Computed values

According to r²SCAN, the Oᵢ (q = 0) defect in aluminum nitride (AlN) (supercell of 48 atoms) has a calculated largest E_g near the Fermi energy of 4.713 eV and a calculated energy of the lowest unoccupied state relative to the highest occupied state of 4.713 eV. Measurements on undoped AlN (2H, P63mc) find a band gap of 6.2 eV (300 K).
At the PBE0@PBE level, LiF2H in R-3m (under -2% of biaxial strain in the (0001) plane (on the ordered crystal's own axes)) shows a calculated largest E_g near the Fermi energy of 11.27 eV and a calculated energy of the lowest unoccupied state relative to the highest occupied state of 11.27 eV.
According to PBE0@PBE, a neutral Al-on-Ga antisite in Ga2AlPAs2 in Imm2 (30-atom cell) has a calculated largest E_g near the Fermi energy of 2.655 eV and a calculated energy of the lowest unoccupied state relative to the highest occupied state of 2.655 eV.
At the r²SCAN level, the Hf_{Nb} defect (site 1 of 4) in TaNb₂N₃ in Cm, #8 (1 out of 12) (remark: doubtful) shows a calculated largest E_g near the Fermi energy of 0.635 eV.
According to mBJ, the Al_{Sn} defect in SnSi₂O₆ in C2, #5 (1 out of 4) has a calculated largest E_g near the Fermi energy of 4.894 eV and a calculated energy of the lowest unoccupied state relative to the highest occupied state of 0.134 eV.
At the r²SCAN level, the N_{O} defect (site 3 of 3) in tantala (Ta₂O₅) in Pmmn, #59 (N doping level: 10%) (remark: doubtful) shows a calculated largest E_g near the Fermi energy of 0.530 eV. When undoped Ta2O5 (phase not stated) is measured, the band gap is 4.2 eV (300 K).
According to HSE, In substituting for Si (site 1 of 5) in GeSi5N8 in Pm (1 in 10) has a calculated largest E_g near the Fermi energy of 4.366 eV, a calculated energy of the lowest unoccupied state relative to the highest occupied state of 0.000 eV, a total spin moment m_s of the cell of 1 μ_B and a maximum site-projected spin moment of 0.288 μ_B.
According to GGA-PBEsol, the N_{C} defect in 2H-silicon carbide (N doping level: 12.5%) has a calculated largest E_g near the Fermi energy of 2.115 eV and a calculated energy of the lowest unoccupied state relative to the highest occupied state of 0.000 eV. Measurements on undoped SiC (2H, P63mc) find a band gap of 3.2 eV.
At the GGA-PBE level, rhombohedral perovskite BiAlO₃ shows a calculated largest E_g near the Fermi energy of 2.848 eV and a calculated energy of the lowest unoccupied state relative to the highest occupied state of 2.848 eV.
At the optB88-vdW level, the S_{O} defect (next to 4 Zn) in MgZn₅O₆ in P2, #3 (1 out of 12) shows a calculated largest E_g near the Fermi energy of 0.888 eV and a calculated energy of the lowest unoccupied state relative to the highest occupied state of 0.888 eV.
At the r2SCAN+D3(BJ) level, TiSn₂S₆ in P-3m1, #164 shows a calculated largest E_g near the Fermi energy of 0.774 eV and a calculated energy of the lowest unoccupied state relative to the highest occupied state of 0.774 eV.
According to DFT-LDA, α-lithium aluminum oxide in R-3m, #166 has a calculated largest E_g near the Fermi energy of 6.124 eV and a calculated energy of the lowest unoccupied state relative to the highest occupied state of 6.124 eV.
At the HSE06@PBE level, a neutral O interstitial in GaAl3N4 in Pm (32-atom cell) shows a calculated largest E_g near the Fermi energy of 4.787 eV and a calculated energy of the lowest unoccupied state relative to the highest occupied state of 4.787 eV. In experiments on Al0.75Ga0.25N (alloy, wurtzite, P63mc), the band gap is 5.25 eV (film, 300 K, deep-UV photoluminescence).
At the revTPSS level, the Ga_{In} (q = 0) defect in In₂GaP₃ in I-4m2, #119 (-1% biaxial strain in the (001) plane of the ordered structure, 30-atom supercell) shows a calculated largest E_g near the Fermi energy of 0.984 eV and a calculated energy of the lowest unoccupied state relative to the highest occupied state of 0.984 eV.
According to HSE06@PBE, sodium sulphate (Na₂SO₄) in Cmcm, #63 has a calculated largest E_g near the Fermi energy of 6.997 eV and a calculated energy of the lowest unoccupied state relative to the highest occupied state of 6.997 eV.
According to HSE06@PBE, a neutral Si-on-Zr antisite in ZrSiO4 in I41/amd (36-atom cell) has a calculated largest E_g near the Fermi energy of 5.116 eV and a calculated energy of the lowest unoccupied state relative to the highest occupied state of 5.116 eV. As measured, undoped ZrSiO4 (body-centred tetragonal, I41/amd) has a band gap of 6.5 eV (approximate experimental value).
At the HSE06@PBE level, the V_{Se} (q = 0) defect (next to 2 Mg and 2 Zn) in MgZn₄Se₃Te₂ in Cm, #8 (supercell of 30 atoms) shows a calculated largest E_g near the Fermi energy of 2.172 eV and a calculated energy of the lowest unoccupied state relative to the highest occupied state of 2.172 eV.
According to r2SCAN+D3(BJ), strontium cerate (SrCeO₃) in P3m1, #156 has a calculated largest E_g near the Fermi energy of 2.164 eV and a calculated energy of the lowest unoccupied state relative to the highest occupied state of 2.164 eV.
According to GGA-PBEsol, the Pb_{Ga} defect in InGaS₃ in R3c, #161 (1 out of 8) has a calculated largest E_g near the Fermi energy of 0.422 eV and a calculated energy of the lowest unoccupied state relative to the highest occupied state of 0.000 eV. Measurements on undoped InGaS3 (P61) find a band gap of 2.73 eV (imaging spectroscopic ellipsometry).
According to GGA-PBE, the Hᵢ (q = 0) defect in AlBNAs in Cm, #8 (-1.5% biaxial strain in the (10-10) plane of the ordered structure, 36-atom supercell) has a calculated largest E_g near the Fermi energy of 0.487 eV and a calculated energy of the lowest unoccupied state relative to the highest occupied state of 0.000 eV.
According to HSE06@PBE, the Mo_{W} defect in tungsten(VI) oxide (WO₃) in P-42₁m, #113 (1 out of 8) has a calculated largest E_g near the Fermi energy of 2.792 eV and a calculated energy of the lowest unoccupied state relative to the highest occupied state of 2.792 eV. Experiment gives WO3 (P21/c) a band gap of 2.8 eV (n-type).
At the GGA-PBEsol level, the Li_{Zn} defect in Cd₃ZnS₃Se in Pm, #6 (1 out of 4) shows a calculated largest E_g near the Fermi energy of 1.213 eV and a calculated energy of the lowest unoccupied state relative to the highest occupied state of 0.000 eV.
At the DFT-LDA level, Ge2Si in C2/m shows a calculated largest E_g near the Fermi energy of 0.276 eV and a calculated energy of the lowest unoccupied state relative to the highest occupied state of 0.276 eV.
According to HSE, Ag5PS4Cl2 in Amm2 has a calculated largest E_g near the Fermi energy of 2.660 eV and a calculated energy of the lowest unoccupied state relative to the highest occupied state of 2.660 eV. As measured, it has an optical gap of 2.71 eV (at room temperature, by diffuse reflectance).